Compound	Symmetry	System	Theory	Atomic volume [Å^3/atom]	experimental value
Al₂CN₂O₂	P6₃/mmc	-	GGA-PBEsol	9.9	-
Na2YAgI6	R3	-	GGA-PBEsol	37.7	-
iridium zinc germanide (Ir₂ZnGe)	P4/mmm	-	HSE06	13.8	-
K3Ta2BiO9	P-3m1	+1.5% biaxial strain in the (0001) plane	HISS	13.1	-
intermetallic CuAl	Pm3̄m	-	r²SCAN-L	13.0	CuAl (C2/m): volume = 14.03 Å³/atom (diffraction)
ordered Cd₀.₄Zn₀.₆Se	I4̄m2	-	r²SCAN+rVV10	24.7	-
TeO3	R-3c	+0.8% uniaxial strain along [0001]	GGA-PBEsol	11.8	unstrained TeO3 (R-3c): volume = 11.27 Å³/atom (diffraction)
intermetallic SrMg₂Cu	R3m	-	r²SCAN	27.2	-